Simulation summary

| Crystal | Symmetry | System | Method | Result | observed |
|---|---|---|---|---|---|
| ClI5In2KY | P1 | - | PET-MAD-S 1.6 (machine-learned potential) | volume 44.4 Å³/atom | - |
| copper(I) tetracyanoborate | P-43m | - | HSE06 | calculated band gap 4.83 eV | - |
| beta-gallium selenide | P63/mmc | -0.75% [1-100] uniaxial strain | rVV10 | lowest optical phonon at the zone centre (negative if imaginary) 17.40 cm⁻¹ | - |
| Ge3N8SnZn4 | P1 | - | r²SCAN | volume 11.9 Å³/atom | - |
| zinc-blende mercury telluride | - | - | r²SCANh | volume 35.2 Å³/atom | volume = 33.50 Å³/atom (diffraction) |
| Ag2Cu2Sn | I4mm | - | r²SCAN-L | density of states within about 0.2 eV of the Fermi level 0.300 states/eV per atom | - |
| NaRhSe2 | R3m | - | PBEsol | lowest optical phonon at the zone centre (negative if imaginary) 90.88 cm⁻¹ | - |
| AsLa3P4Sc2 | Immm | - | SevenNet-l3i5 (machine-learned potential) | volume 24.5 Å³/atom | - |